Calculated properties

crystal & space group & system & experiment & method & formation enthalpy [eV per atom] \\
\hline
CuCrTe2 & R3m & - & - & r²SCAN & -0.30 \\
triclinic CrMn$_3$O$_8$ & P1 & - & - & r2SCAN+U & -1.86 \\
rhombohedral Gd$_8$O$_5$N$_4$H$_2$ & R3m & - & - & r²SCAN & -2.40 \\
trigonal CsGeBr$_2$Cl & P3m1 & - & - & r2SCAN+rVV10 & -1.35 \\
hexagonal SnBiSbO$_6$ & P6$_3$22 & - & - & r²SCAN & -1.58 \\
VCr2Si & Fm-3m & - & - & r²SCAN & -0.35 \\
orthorhombic Au$_2$K$_3$O$_4$ & Cmcm & - & - & r²SCAN & -0.96 \\
rhombohedral NbCsCl$_6$ & R$\bar{3}$ & - & - & PBE & -1.56 \\
orthorhombic PtMgSc & Fddd & - & - & PBE & -0.77 \\
tetragonal HfSrF$_4$ & I4/mcm & - & - & r²SCAN & -3.47 \\
hexagonal Li$_2$O & P6$_3$mc & - & Li2O (Fm-3m): formation enthalpy = -598 kJ/mol (298 K, Kubaschewski thermochemical tables) & r²SCAN & -1.92 \\
cubic Ag$_3$Sb & Pm$\bar{3}$n & - & Ag3Sb (phase not stated): formation enthalpy = -23 kJ/mol (298 K) & PBEsol & 0.09 \\
monoclinic MoO$_3$ & Cm & spin polarisation off & MoO3 (molybdite, Pnma): formation enthalpy = -745.2 kJ/mol (298.15 K) & r2SCAN+U & -1.89 \\
orthorhombic RuCoY$_3$Si$_3$ & Cmc2$_1$ & - & - & r²SCAN & -0.81 \\
monoclinic CuMnO$_5$S & C2/c & - & - & r²SCAN & -1.40 \\
Ra4BiAsO & P4/nmm & - & - & r²SCAN & -1.52 \\
tetragonal Ni$_8$Mg & I4/mmm & - & - & r²SCAN & 0.01 \\
Mn2O3 & R-3 & - & Mn2O3 (phase not stated): formation enthalpy = -957.3 kJ/mol (298 K) & PBE & -1.63 \\
AgF$_{4}$Mn & C2/m & - & - & r2SCAN+U+rVV10 & -2.22 \\
CoRuP & Pnma & - & - & r2SCAN+rVV10 & -0.51 \\
orthorhombic TiRbI$_3$ & Pnma & - & - & r2SCAN+U & -1.30 \\
rhombohedral CrAlLi$_2$O$_4$ & R$\bar{3}$m & - & - & HSE06 & -2.58 \\
tetragonal SnLa$_2$Te$_3$ & P$\bar{4}$m2 & - & - & HSEsol & -1.53 \\
rhombohedral YKTe$_2$ & R$\bar{3}$m & - & - & PBE & -1.42 \\
Ti3Re & Fm-3m & - & - & r²SCAN & -0.23 \\
CsNaS3 & Cmc21 & - & - & r2SCAN+rVV10 & -0.83 \\
tetragonal Mn$_2$Ca$_3$P$_2$F$_4$ & I4/mmm & - & - & r²SCAN & -2.77 \\
tetragonal MgLiRb$_2$Cl$_5$ & P4/mmm & - & - & r2SCAN+rVV10 & -2.22 \\
Co$_{2}$P$_{2}$U & I4/mmm & - & - & r²SCAN & -0.86 \\
rhombohedral Cr$_2$InKO$_8$ & R$\bar{3}$ & - & - & r²SCAN & -1.93 \\
Be4OF6 & F-43m & - & - & PBE & -3.08 \\
trigonal W$_2$Tl$_3$NaO$_8$ & P$\bar{3}$m1 & - & - & r²SCAN & -1.91 \\